formula & space group & case & method & remark & result & lab value \\
\hline
rhombohedral Al₄C₂Ge & R3m, no. 160 & at a pressure of 12 GPa & LDA & - & a 3.124 Å; c 31.32 Å; ρ 3.849 g/cm^3; mean NN distance 2.043 Å; d_min(Ge–first shell) 2.425 Å; longest Ge–X distance (X = first-shell neighbor) 2.425 Å & - \\
tetragonal CoNiAl₂ & P4/mmm, no. 123 & at a pressure of 8 GPa & LDA & without LO-TO splitting & maximum zone-center phonon frequency (no LO-TO splitting) 422 1/cm & - \\
monoclinic LaLuSe₃ & C2/m, no. 12 & - & MACE-MPA-0 (machine-learned potential) & doubtful: it relaxed to a cell whose proportions differ from the given one's by over 8%; without LO-TO splitting & maximum zone-center phonon frequency (no LO-TO splitting) 181 1/cm & - \\
rhombohedral Ni₄AuCuSn₂ & R3̄m, no. 166 & (0001) in-plane biaxial strain of +4.5%, no out-of-plane cell relaxation & PBEsol & - & mean NN distance 2.559 Å; d_min(Cu–first shell) 2.539 Å; longest Cu–X distance (X = first-shell neighbor) 2.686 Å & - \\
rhombohedral Ti₄NbN₅ & R3̄m, no. 166 & uniaxial strain ε = +0.75% along [112̄0] & PET-MAD-S 1.6 (machine-learned potential) & - & E_strained − E_unstrained 0.468 meV per atom; uniaxial stress σ (positive in tension) 2.164 GPa & - \\
Na3Cl2Br & P-6m2 & -1.5% biaxial strain in the (0001) plane & HSE06+D3(BJ) & - & calculated min. direct gap 5.199 eV & - \\
orthorhombic ScInGaN₃ & Imm2, no. 44 & - & WC & - & average electron effective mass 0.20 mₑ & - \\
orthorhombic TiCoPtAl & Pmmm, no. 47 & biaxially strained by -2.4% in the (001) plane & PBEsol & - & total magnetic moment per atom 0.21 μ_B/atom & - \\
trigonal Cd₃In₂ & P3̄m1, no. 164 & - & PET-OMAD-S (machine-learned potential) & - & volume 24.9 A^3/atom & - \\
tetragonal WSi2 & I4/mmm & -1.2% biaxial strain in the (001) plane & PBEsol & - & volume 13.1 A^3/atom & unstrained WSi2 (I4/mmm): volume = 13.48 Å³/atom (diffraction) \\
D03 Fe₃Al & - & - & WC & - & volume 11.5 A^3/atom & - \\
ZrWMo2S8 & Pmm2 & -2% uniaxial strain along [100] & GFN1-xTB (tight binding) & doubtful: it relaxed to a cell whose proportions differ from the given one's by over 8% & volume 18.2 A^3/atom & - \\